DFT results

1. tetragonal Pb2Mn (#140): GGA-PBEsol (remark: not the ground state) mean atomic volume 22.4 Å³ per atom
2. trigonal Cd6SSe5 (#157): Stillinger-Weber (force field) mean atomic volume 27.2 Å³ per atom
3. zircon scandium vanadate: r²SCAN mean atomic volume 11.8 Å³ per atom [experiment: volume 11.79 Å³/atom (296 K, diffraction)]
4. cubic Fe9Se8 (#225): SevenNet-l3i5 (machine-learned potential) mean atomic volume 18.4 Å³ per atom
5. TiCoAl5 (P4/mmm): EAM (force field) (remark: doubtful: it relaxed to a cell whose proportions differ from the given one's by over 8%) mean atomic volume 17.2 Å³ per atom
6. cubic AuRhMg2 (#225): r²SCAN mean atomic volume 15.8 Å³ per atom
7. monoclinic Al4Ga3InAs8 (#5): GGA-PBEsol mean atomic volume 23.5 Å³ per atom
8. monoclinic Cu4AlMo (#5): GGA-PBEsol mean atomic volume 12.7 Å³ per atom
9. CaSnZnCdO4 (Pm): DFT-LDA mean atomic volume 15.6 Å³ per atom
10. rhombohedral Ga2InAu4 (#166): r²SCAN mean atomic volume 20.4 Å³ per atom
11. zircon-type LuVO4 (I41/amd): HSE mean atomic volume 12.9 Å³ per atom [experiment: volume 12.80 Å³/atom (298 K, diffraction)]
12. trigonal HgCd2S3 (#156): GGA-PBEsol mean atomic volume 25.0 Å³ per atom
13. trigonal Pb6STe5 (#164): GGA-PBEsol mean atomic volume 32.0 Å³ per atom
14. orthorhombic silver indium sulfide (AgInS2) (#33): PET-MAD-S 1.6 (machine-learned potential) mean atomic volume 24.7 Å³ per atom [experiment: volume 24.22 Å³/atom (diffraction)]
15. orthorhombic CuY2Se (#63): GGA-PBEsol mean atomic volume 22.2 Å³ per atom
16. cubic PtNi3Rh4Ge4 (#215): PET-OMat-S (machine-learned potential) mean atomic volume 15.2 Å³ per atom
17. tetragonal Zn3AuIr2 (#123): PET-MAD-S 1.6 (machine-learned potential) mean atomic volume 14.1 Å³ per atom
18. orthorhombic Pd2Mo (#63): r²SCAN mean atomic volume 14.8 Å³ per atom
19. cubic InSr3O (#221): r²SCAN mean atomic volume 28.2 Å³ per atom
20. orthorhombic Al2InP2Sb (#44): GGA-PBEsol mean atomic volume 24.6 Å³ per atom
21. monoclinic Ba2SiSeS4 (#8): GGA-PBEsol mean atomic volume 26.8 Å³ per atom
22. tetragonal Au4Ti (#87): r²SCAN mean atomic volume 17.0 Å³ per atom
23. triclinic Bi3Sb5O14 (#1): GGA-PBEsol mean atomic volume 15.0 Å³ per atom
24. tetragonal ThBa2S6 (#137): PET-OMat-S (machine-learned potential) mean atomic volume 27.7 Å³ per atom [experiment: volume 26.68 Å³/atom (100 K, diffraction)]